Simulation summary

With DFT-r2SCAN, we obtain for O6PaRa2Tl (C2/m) a magnetization M of 0.00 μ_B/atom.

With r2SCAN+D4, we obtain for BiTeCl (P3m1) a density of 6.16 g/cc and a decomposition energy (negative if stable) of -32 meV per atom.

Calculations on MnTe (P21/m) with r2SCAN+rVV10 yield a calculated minimum vertical gap between the valence and conduction bands of 1.69 eV. Measurements on MnTe (NiAs type, P63/mmc) find a smallest direct gap of 1.3 eV (approximate).

With r2SCAN+U+rVV10, we obtain for I4Mn3Te (R3m) a density of 4.08 g/cc and a decomposition energy (negative if stable) of 142 meV per atom.

Calculations on Cl2Cs2MnO6V2 (Cmm2) with r2SCAN+U yield a formation enthalpy of -2.30 eV atom⁻¹.

With DFT-PBE, we obtain for lithium manganese borate (P-6) a density of 3.26 g/cc, a decomposition energy (negative if stable) of 29 meV per atom and a crystal binding energy relative to isolated atoms of 5.55 eV atom⁻¹.

Calculations on Be5CN2 (P63mc) with DFT-r2SCAN yield a compression modulus of 207 GPa.

Calculations on AlMoO4 (Cmmm) with r2SCAN+U yield a calculated energy gap of 1.66 eV.

Calculations on FeLaO6Te (P-31c) with r2SCAN+U yield a density of 5.67 g/cc and a decomposition energy (negative if stable) of -24 meV per atom.

With DFT-r2SCAN, we obtain for KFeTi2Se5 (P21/m) a density of 4.74 g/cc, a decomposition energy (negative if stable) of 33 meV per atom, a crystal binding energy relative to isolated atoms of 4.21 eV atom⁻¹ and a density of states at the Fermi level of 0.29 per eV per atom.

With r2SCAN+rVV10, we obtain for Bi9Gd2Mn7 (P-3m1) (remark: the magnetic order is undecided) a magnetization M of 2.31 μ_B/atom.

With DFT-r2SCAN, we obtain for Ca2O6RuY (P21) a V/N of 12.6 Å³/atom.

With HSEsol, we obtain for GaLi5Se4 (I-42m) a V/N of 19.8 Å³/atom.

With DFT-HSE06, we obtain for CsPbBr3 (P4/mbm) a calculated energy gap of 2.38 eV.

Calculations on copper(II) bromide (C2/m) with DFT-r2SCAN yield a V/N of 27.3 Å³/atom. Experiment gives CuBr2 (C2/m) a volume of 25.58 Å³/atom (293 K, diffraction).

Calculations on sodium hydroxide (I41md) with r2SCAN+rVV10 yield a formation enthalpy of -1.42 eV atom⁻¹. Experimentally, NaOH (Cmcm) has a formation enthalpy of -425.61 kJ/mol (298.15 K).